AlGa2Ir3 [P4/mmm], (001) in-plane biaxial strain of +0.75% | DFT (r2SCAN) | lattice parameter along the a axis 3.037 Å | cell length c 8.982 Å | calculated density 14.90 g/cm^3 | nearest-neighbor distance averaged over all atoms 2.615 Å | shortest bond length from Ir to its first coordination sphere 2.607 Å | longest Ir–neighbour distance in the first coordination sphere 2.623 Å
rutile hafnium dioxide [P42/mnm] | DFT-PBEsol | lattice parameter along the a axis 4.811 Å | cell length c 3.198 Å | calculated density 9.444 g/cm^3 | nearest-neighbor distance averaged over all atoms 2.076 Å | avg. distance from Hf to its 6 NNs 2.077 Å [expt.: HfO2 (phase not stated): density = 10.2 g/cm³]
CoNbSi [F-43m] | hybrid DFT (HSE06) | lattice parameter along the a axis 5.568 Å | calculated density 6.924 g/cm^3 | nearest-neighbor distance averaged over all atoms 2.411 Å | avg. distance from Nb to its 4 NNs 2.411 Å
AlGa2In2As5 [I-4m2] | DFT (r2SCAN) | lattice parameter along the a axis 4.124 Å | cell length c 29.34 Å | calculated density 5.130 g/cm^3 | nearest-neighbor distance averaged over all atoms 2.502 Å
Ga3AlZn4Y2 [C222] | DFT (r2SCAN) | lattice parameter along the a axis 5.766 Å | lattice parameter b 10.85 Å | cell length c 5.737 Å | calculated density 6.254 g/cm^3 | nearest-neighbor distance averaged over all atoms 2.585 Å
B1 cadmium(II) sulfide | DFT (r2SCAN) | lattice parameter along the a axis 5.453 Å | calculated density 5.917 g/cm^3 | nearest-neighbor distance averaged over all atoms 2.727 Å | avg. distance from Cd to its 6 NNs 2.727 Å [expt.: a = 5.464 Å (powder); CdS (greenockite, hexagonal, P63mc): density = 4.82 g/cm³]
BiAuCa2 [Fm-3m] | hybrid DFT (HSE06) | lattice parameter along the a axis 7.610 Å | calculated density 7.326 g/cm^3 | nearest-neighbor distance averaged over all atoms 3.295 Å | shortest bond length from Au to its first coordination sphere 3.295 Å | longest Au–neighbour distance in the first coordination sphere 3.295 Å
BaTa2O6 [P-31m], +3% biaxial strain in the (11-20) plane | DFT (r2SCAN) | lattice parameter along the a axis 5.441 Å | cell length c 5.853 Å | calculated density 6.777 g/cm^3 | nearest-neighbor distance averaged over all atoms 2.072 Å | shortest bond length from Ta to its first coordination sphere 1.977 Å | longest Ta–neighbour distance in the first coordination sphere 2.003 Å [expt.: unstrained BaTa2O6 (hexagonal, P6/mmm): density = 7.65 g/cm³ (experimental density)]